{"compound": "Ga1 In2 O6 Y1", "space_group": "R3", "system": "on the lattice of BiIn2GaO6", "method": "DFT (PBE)", "stiffness matrix element C33 [GPa]": 178.5, "stiffness matrix element C44 [GPa]": 48.29}
{"compound": "cupric oxide", "space_group": "P42/mmc", "system": "-1% uniaxial strain along [110]", "experimental value": "unstrained CuO (monoclinic tenorite, C2/c): highest zone-centre phonon 633.5 cm⁻¹ (powder, in situ Raman)", "method": "PET-MAD-S 1.6 (machine-learned potential)", "remark": "without LO-TO splitting", "highest Γ-point phonon frequency [1/cm]": 544}
{"compound": "KBaFe4As4", "space_group": "Cmmm", "method": "DFT (PBE)", "net spin moment [Bohr magnetons per atom]": 0.0}
{"compound": "Br1 Cs1 F1", "space_group": "I4/mmm", "method": "HSE03", "theoretical bandgap energy [eV]": 3.7}